* triclinic GeSb3Se6 (P1, triclinic), Bi_{Sb} defect (site 2 of 3), 1-in-9 replacement: vdW-DF2 (remark: doubtful: the cells may differ in a second way, such as a distortion that only some of them made, so their differences needn't come from the stated change) density of states within about 0.4 eV of the Fermi level 0.497 states/eV per atom
* ScGeSe (P4/nmm): N12 (remark: doubtful: it includes the strain energy of another functional's geometry) formation energy -1.02 eV per atom
* orthorhombic In2AuCa (Cmcm, orthorhombic), (010) slab, thickness t = 10.8 Å: DFT-HSE06 theoretical band gap 0.00 eV; vs experiment: bulk In2AuCa (Cmcm): band gap = 0 eV (metallic, no gap)
* cubic InAgIrMg (F-43m, cubic), neutral V_{Ir} defect, 32-atom supercell: OFR2 density of states within about 0.4 eV of the Fermi level 0.359 states/eV per atom